rhombohedral chromium(III) chloride / mBJ / highest spin magnetic moment among all atomic sites 2.753 μB [lab value: ordered moment 2.86 μB (single crystal, for Cr, 5.5 K, single-crystal neutron diffraction)]
V2TaNbO8 [Imm2] / PBE+U / highest spin magnetic moment among all atomic sites 1.819 μB
nickel phosphorus trisulfide (NiPS3) [C2/m, monoclinic] / DFT (LDA) / highest spin magnetic moment among all atomic sites 0.892 μB [lab value: ordered moment 1.05 μB (monoclinic layered honeycomb, for Ni, quoted from earlier experiment)]
gadolinium scandate (GdScO3) [Pnma, orthorhombic], (1 0 0) facet, thickness t = 5.8 Å / DFT (PBE) / highest spin magnetic moment among all atomic sites 6.759 μB
TiAl3O6 [R3] / BLYP / highest spin magnetic moment among all atomic sites 0.854 μB
antifluorite potassium hexachlororhenate / DFT (PBE) (remark: not the ground state; doubtful) / highest spin magnetic moment among all atomic sites 2.199 μB [lab value: ordered moment 2.7 μB (for Re, neutron diffraction)]
cadmium chromium selenide (CdCr2Se4) [I41/amd, tetragonal] / mBJ / highest spin magnetic moment among all atomic sites 2.872 μB
CuInF4 [Cmmm, orthorhombic] / DFT (r2SCAN) / highest spin magnetic moment among all atomic sites 0.162 μB
Ca2TiMn2O8 [C2/m, monoclinic] / PBE+U / highest spin magnetic moment among all atomic sites 3.086 μB
HfVO4, two-dimensional crystal / DFT (PBEsol) / highest spin magnetic moment among all atomic sites 0.995 μB
Li5CuO2S [P4/mmm, tetragonal], N_{S} center, sublattice concentration 1/4 / DFT (PBE) / highest spin magnetic moment among all atomic sites 0.475 μB
chromium(II) fluoride (CrF2) [P21/c, monoclinic], -1.2% biaxial strain in the (100) plane / r²SCAN+rVV10 / highest spin magnetic moment among all atomic sites 3.086 μB [lab value: unstrained CrF2 (monoclinic distorted rutile, P21/c): ordered moment 3.6 μB (for Cr, neutron powder diffraction)]
manganese phosphorus trisulfide (MnPS3) [C2/m, monoclinic], two-dimensional crystal, 1-layer-thick film / rVV10 (remark: not the ground state) / highest spin magnetic moment among all atomic sites 4.267 μB
ScBi2FeO6 [R3, rhombohedral] / DFT (r2SCAN) (remark: not the ground state) / highest spin magnetic moment among all atomic sites 3.857 μB
RbNiCl3 [P63/mmc] / DFT (PBEsol) / highest spin magnetic moment among all atomic sites 1.432 μB [lab value: ordered moment 1.2 μB (for Ni, neutron diffraction)]
Sr2TiMnO6 [P4/mmm] / WC (remark: not the ground state) / highest spin magnetic moment among all atomic sites 2.544 μB
TiVO4 [Pc], (010) surface, 4.6 Å film / DFT (PBE) / highest spin magnetic moment among all atomic sites 0.880 μB
Ni23B6 [Fm-3m, cubic], V_{B}^{×} center, 29-atom supercell / DFT (PBE) / highest spin magnetic moment among all atomic sites 0.507 μB
CsTlSnF6 [P3m1, trigonal], V_{F}^{×} center (1-fold site), 27-atom supercell / DFT (PBE) (remark: doubtful) / highest spin magnetic moment among all atomic sites 0.105 μB
copper aluminate (CuAl2O4) [Fd-3m, cubic] / PBE+D3(BJ) / highest spin magnetic moment among all atomic sites 0.621 μB
CrSBr [Pmmn] / DFT (r2SCAN) / highest spin magnetic moment among all atomic sites 3.051 μB [lab value: ordered moment 3.09 μB (orthorhombic FeOCl-type, for Cr, 1.8 K, neutron powder diffraction)]
K3NdP2O8 [P21/m, monoclinic] / DFT (PBEsol) / highest spin magnetic moment among all atomic sites 2.820 μB
NiAs-type CrTe [P63/mmc], (11-20) surface, 6.1 Å film / hybrid DFT (HSE06) / highest spin magnetic moment among all atomic sites 3.926 μB
MnSO4 [Cmcm] / DFT (PBE) / highest spin magnetic moment among all atomic sites 4.517 μB [lab value: ordered moment 4.8 μB (for Mn, at 4.2 K, by neutron diffraction, on a polycrystal)]
rutile MnF2 [P42/mnm] / r²SCAN+rVV10 / highest spin magnetic moment among all atomic sites 4.601 μB [lab value: ordered moment 5 μB (rutile, for Mn)]
(0 1 0) TiCrO4 surface [Cmmm, orthorhombic], thickness t = 6.5 Å / DFT (PBE) / highest spin magnetic moment among all atomic sites 2.050 μB
SmScIr4 [F-43m, cubic] / DFT (r2SCAN) / highest spin magnetic moment among all atomic sites 5.289 μB
titanium tribromide (TiBr3), two-dimensional crystal / DFT (PBEsol) / highest spin magnetic moment among all atomic sites 0.810 μB
CsHClF [Ima2, orthorhombic], O_{Cl} center, sublattice concentration 1/8 / DFT (PBEsol) (remark: doubtful) / highest spin magnetic moment among all atomic sites 0.287 μB
lacunar spinel Mo4GaS8 [F-43m, cubic] / DFT (PBE) / highest spin magnetic moment among all atomic sites 0.139 μB
Ga3FeO6 [R3, rhombohedral] / r²SCAN+rVV10 / highest spin magnetic moment among all atomic sites 4.117 μB
Ba2NaOsO6 [Fm-3m], Cs substituting for Ba, 1 in 8 / hybrid DFT (HSE06) / highest spin magnetic moment among all atomic sites 0.330 μB